Calculated properties

Crystal  Theory  Atomic volume [Å³ per atom]  expt.
brushite CaHPO4·2H2O  r²SCAN+rVV10  9.1  volume 9.34 Å³/atom (50 K, diffraction)